Simulation summary

[optB86b-vdW] gallium chloride (space group P21/c, no. 14): E_form = -1.26 eV per atom; vs measured: GaCl3 (phase not stated): formation enthalpy -125.4 kcal/mol (298 K)
[r²SCAN] CaBe8N6 (space group R-3, no. 148): mass density = 2.56 g cm⁻³, decomposition energy ΔE_d (compound minus competing phases) = 212 meV atom⁻¹, cohesion energy = 5.11 eV per atom
[HSE06] β-anhydrous magnesium chloride: calculated lowest direct bandgap = 6.95 eV; vs measured: MgCl2 (R-3m): band gap 9.2 eV
[r2SCAN+rVV10] thallium arsenic selenide (space group R3m, no. 160): volume = 28.8 Å^3/atom; vs measured: volume 28.50 Å³/atom (diffraction)
[r2SCAN+rVV10] Cr2ZrTe4 (space group C2/m, no. 12): compression modulus = 56 GPa
[HSE06] KLiCuPO4 (space group P32, no. 145): volume = 13.3 Å^3/atom
[r2SCAN+rVV10] Ba3Si2Te2 (space group P2/c, no. 13): volume = 40.4 Å^3/atom
[r²SCAN] TaRe (space group Pm-3m), (210) surface: electron work function = 4.18 eV
[r²SCAN] GdCuO2 (space group R-3m, no. 166): shear modulus of elasticity = 33 GPa, modulus of elasticity = 90 GPa
[r2SCAN+rVV10] MoAs23Te12Se24 (space group Pm): largest local moment = 1.97 μB, J_s = 0.00 T, energetic preference for ferromagnetism over the lowest-lying alternative ordering = -5 meV per magnetic atom
[r²SCAN] SrFe7Sc15InS32 (space group R3m, no. 160): compression modulus = 77 GPa
[GW (G₀W₀@r2SCAN)] Li2WO4 (space group Fd-3m): calculated VBM–CBM gap = 7.62 eV; vs measured: Li2WO4 (R-3): optical gap 3.5 eV (indirect allowed Tauc fit, UV-Vis Kubelka-Munk Tauc plot)
[r²SCAN] BaThSc2Ge2N (space group P4/nmm, no. 129): shear modulus of elasticity = 45 GPa, modulus of elasticity = 107 GPa
[r2SCAN+rVV10] 2H-vanadium(IV) selenide: energy cost of exfoliation per unit area (ΔE_exf) = 21.6 meV/Å^2
[r²SCAN] LiTi2Ta3N6 (space group P63/mcm, no. 193): calculated VBM–CBM gap = 0.00 eV
[r²SCAN] tetragonal zirconium(IV) oxide: shear modulus of elasticity = 71 GPa, modulus of elasticity = 188 GPa; vs measured: Young's modulus 200 GPa (tetragonal, ceramic); ZrO2 (monoclinic, P21/c): shear modulus 97 GPa (polycrystal, extrapolated to zero porosity)
[r²SCAN] TlAl2N2 (space group P3m1, no. 156): net spin moment = 0.00 μ_B/atom
[r²SCAN] BaCd2WN4 (space group I-42m, no. 121): E_form = -0.46 eV per atom
[HSE06] monoclinic Cu2SiS3 (space group Cc, no. 9): calculated VBM–CBM gap = 2.48 eV; vs measured: band gap 2.56 eV (powder)
[the study of adsorption in HSE06 (starting from r2SCAN's structures)] (100)-oriented alpha-samarium sesquisulfide surface: HSE06 adsorption energy of CO = -0.32 eV
[r²SCAN] (001)-oriented Y2Ru2Sn surface (space group Immm, no. 71): E_surf = 1.31 J m-2
[r²SCAN] LiTi2Ta6Nb10C15S6 (space group C2/m, no. 12): net spin moment = 0.00 μ_B/atom
[r2SCAN+rVV10] (100)-oriented Zn2AsBr surface (space group Pna21, no. 33): E_surf = 0.43 J m-2
[r²SCAN] Sc2Zr4GaC4Br (space group P63/mmc, no. 194): mass density = 5.76 g cm⁻³, cohesion energy = 6.49 eV per atom, Fermi-level density of states = 0.208 per eV per atom
[r²SCAN] Ir3PtSn4 (space group Pmna, no. 53): compression modulus = 166 GPa
[r²SCAN] Sr7LaFeNb15O48 (space group P1, no. 1) (remark: the magnetic order is undecided): largest local moment = 3.10 μB, J_s = 0.05 T, energetic preference for ferromagnetism over the lowest-lying alternative ordering = 0.0 meV per magnetic atom
[r2SCAN+U] Rb6MnW2O12 (space group C2/m, no. 12) (remark: the magnetic order is undecided): largest local moment = 0.83 μB, J_s = 0.00 T, energetic preference for ferromagnetism over the lowest-lying alternative ordering = 0.0 meV per magnetic atom
[r²SCAN] TaW2 (space group P-3m1, no. 164): shear modulus of elasticity = 110 GPa, modulus of elasticity = 292 GPa
[HSE06] antiperovskite Mg3AsN: calculated lowest direct bandgap = 2.31 eV, calculated energy gap including spin-orbit interaction = 2.23 eV
[r²SCAN] Cu2C3Se2 (space group P-3m1): E_form = -0.04 eV per atom
[the Bethe-Salpeter equation (on r2SCAN's bands, from HSE06's gap)] RbKLi2O2 (space group P4/nmm, no. 129), gap: HSE06: energy of the lowest optically active exciton (with E_g from HSE06) = 3.15 eV
[HSE06 (on a learned potential's structures, which DFT didn't relax again where its forces were small, with any size correction from that potential's own relaxations, and in HSE06's lattice)] ordered Ga0.5Al1.5O3 (space group Imm2, no. 44): HSE06 migration barrier of interstitial Cu along the lowest-energy path = 3.62 eV